First-principles data

We ran r²SCAN+D4 on hexagonal GeSb2Te4 in R-3m, no. 166 and found that its calculated minimum vertical gap between the valence and conduction bands is 0.43 eV. When orthorhombic LiCuVO4 is calculated with HSE06, the calculated minimum vertical gap between the valence and conduction bands is 3.46 eV. Experimentally, it has an optical gap of 2.15 eV (single crystal, along b, ellipsometry on cooling). We ran r²SCAN+D4 on HfS2 in P63mc and found that its calculated minimum vertical gap between the valence and conduction bands is 2.25 eV. When CaFe4(AsO4)2(SO4)4 in P1, no. 1 is calculated with HSE06, the calculated minimum vertical gap between the valence and conduction bands is 3.53 eV and the calculated band-gap energy (incl. SOC) is 3.50 eV. We ran HSE06 on SrLa2TaS6Cl in P2_1, no. 4 and found that its calculated minimum vertical gap between the valence and conduction bands is 2.57 eV. When KH2S3 in P1, no. 1 is calculated with HSE06, the calculated minimum vertical gap between the valence and conduction bands is 3.11 eV. When W2Si2SeS7 in Pc, no. 7 is calculated with HSE06+D3, the calculated minimum vertical gap between the valence and conduction bands is 2.43 eV, the calculated band-gap energy (incl. SOC) is 2.10 eV, the volumetric mass density is 4.51 g cm⁻³ and the decomposition energy ΔE_d (compound minus competing phases) is 51 meV per atom. When Zn5Sb2Te4 in P4_2/mnm, no. 136 is calculated with r²SCAN+rVV10, the calculated minimum vertical gap between the valence and conduction bands is 0.72 eV. We ran HSE06 on BiCdO2Cl in P4mm, no. 99 and found that its calculated minimum vertical gap between the valence and conduction bands is 3.96 eV. We ran r²SCAN+U+rVV10 on BaNiO2 in Cmcm, no. 63 and found that its calculated minimum vertical gap between the valence and conduction bands is 1.64 eV. We ran r²SCANh on BaAg2SiO4 in I222, no. 23 and found that its calculated minimum vertical gap between the valence and conduction bands is 2.94 eV, its calculated band-gap energy (incl. SOC) is 1.88 eV, its volumetric mass density is 6.32 g cm⁻³ and its decomposition energy ΔE_d (compound minus competing phases) is 57 meV per atom. When SrTiN2 in P4/nmm, no. 129 is calculated with HSE06, the calculated minimum vertical gap between the valence and conduction bands is 1.96 eV and the calculated band-gap energy (incl. SOC) is 1.94 eV. Measurements on SrTiN2 (P4/nmm) find a band gap of 1.63 eV (polycrystal, optical absorption edge).